compound; symmetry; system; theory; theoretical smallest direct gap [eV]; measured
ordered Mg0.5Zn0.5O; R-3m, No. 166; -; DFT (r2SCAN); 3.952; Mg0.5Zn0.5O (alloy, P63mc): band gap = 4.5 eV (film)
K2Ag2SeTe; P4mm; +2% biaxial strain in the (001) plane, other dimensions held; DFT (PBEsol); 0.503; -
trigonal Se; P3_221, No. 154; -4.5% [1-100] uniaxial strain, lateral dimensions fixed; DFT (r2SCAN); 0.507; unstrained Se (P3221): smallest direct gap = 1.95 eV (at an unstated temperature)
ordered Hf0.5Zr0.5SiO4; C222, No. 21; -; HSEsol; 5.240; -
AlIn5N6; P3m1, No. 156; -; HSE06+D3(BJ)-ATM; 1.044; -
GeSiO4; P63mc; -; HSE06@PBE; 5.946; -
TaPb2LaO6; R3, No. 146; -; HSEsol; 3.355; -
ordered Hf0.5Zr0.5Se2; P-4m2, No. 115; -; HSE06@PBE; 1.173; -